{"compound": "tetragonal KFeBr₄", "space_group": "I4̄2m, #121", "method": "r²SCAN+U+rVV10", "magnetization M [μ_B/atom]": 0.83}
{"compound": "tetragonal Sr₂CuO₂Cl₂", "space_group": "I4/mmm, #139", "observed": "ordered moment 0.34 μB (for Cu, neutron diffraction)", "method": "r²SCAN+rVV10", "maximum local magnetic moment [μ_B]": 0.50, "magnetization [T]": 0.00, "magnetic energy difference ΔE = E_other − EFM (lowest-energy other order) [meV per magnetic atom]": -78}
{"compound": "hexagonal TiCoGe", "space_group": "P6̄2m, #189", "method": "r²SCAN", "volume [Å^3/atom]": 13.7}
{"compound": "cubic Ag₂Te", "space_group": "Pn3̄m, #224", "system": "no spin", "method": "r²SCAN+rVV10", "computed direct band gap [eV]": 2.35}
{"compound": "triclinic BeGaBS₄", "space_group": "P1, #1", "method": "HSEsol", "enthalpy of formation [eV/atom]": -0.63}
{"compound": "Au4Al", "space_group": "I4/m", "method": "PBE", "G-modulus [GPa]": 18, "elastic modulus [GPa]": 51}
{"compound": "tetragonal YPdPt₂", "space_group": "P4/mmm, #123", "method": "r²SCAN", "energy released on N₂ uptake [eV per molecule]": 0.76, "first-step gravimetric N₂ capacity [%]": 0.7}
{"compound": "hexagonal FeInO₃", "method": "r²SCAN", "enthalpy of formation [eV/atom]": -1.76}
{"compound": "trigonal Li₂SnSe₃", "space_group": "P3̄1m, #162", "method": "evGW0", "computed band gap [eV]": 1.48}
{"compound": "SrMoSiN4", "space_group": "I-4", "method": "PBE", "density [g cm⁻³]": 3.83, "cohesive energy of the solid [eV/atom]": 5.60}
{"compound": "monoclinic Rb₃YF₆", "space_group": "P2₁/c, #14", "method": "PBEsol", "enthalpy of formation [eV/atom]": -3.32}
{"compound": "3R-NbS₂", "observed": "NbS2 (phase not stated): formation enthalpy -356 kJ/mol, or -1.23 eV/atom (298.15 K)", "method": "r²SCAN+rVV10", "enthalpy of formation [eV/atom]": -1.22}
{"compound": "rhombohedral CsSbBr₆", "space_group": "R3̄m, #166", "method": "HSE06", "computed direct band gap [eV]": 1.09}
{"compound": "Rb2Pt3Te4", "space_group": "Fmmm", "method": "r²SCAN+rVV10", "magnetization M [μ_B/atom]": 0.00}
{"compound": "patrónite (VS₄)", "method": "r²SCAN+D4", "magnetization M [μ_B/atom]": 0.00}
{"compound": "orthorhombic Cs₂TaSbO₆", "space_group": "Imma, #74", "method": "HSE06", "computed band gap [eV]": 3.89}
{"compound": "hexagonal MoBe₄C₃", "space_group": "P6₃/mmc, #194", "method": "r²SCAN", "density [g cm⁻³]": 4.62, "energy above the convex hull of competing phases [meV atom⁻¹]": 0, "cohesive energy of the solid [eV/atom]": 5.72}
{"compound": "rhombohedral Ba₃UO₆", "space_group": "R3̄, #148", "method": "PBE", "magnetization M [μ_B/atom]": 0.00}
{"compound": "cubic Pb₂MnTeO₆", "space_group": "Fm3̄m, #225", "method": "r²SCAN", "volume [Å^3/atom]": 13.2}
{"compound": "hexagonal KOs₂O₆", "space_group": "P6₃/mmc, #194", "method": "PBE", "enthalpy of formation [eV/atom]": -1.15}
{"compound": "monoclinic KAlCr₂O₈", "space_group": "C2/m, #12", "method": "r²SCAN", "enthalpy of formation [eV/atom]": -2.23}
{"compound": "B2 LiAu", "method": "derived from the RPA on formation and cohesion (on PBEsol's orbitals)", "formation energy per lithium atom in the random phase approximation [eV]": -1.00}
{"compound": "rhombohedral Mn₆P₂Se₃", "space_group": "R3m, #160", "method": "r²SCAN+rVV10", "maximum local magnetic moment [μ_B]": 4.23, "magnetization [T]": 0.00, "Fermi-level spin polarization magnitude [%]": 94}
{"compound": "orthorhombic Rb₂LiPO₄", "space_group": "Cmc2₁, #36", "method": "HSE06", "computed band gap [eV]": 6.34}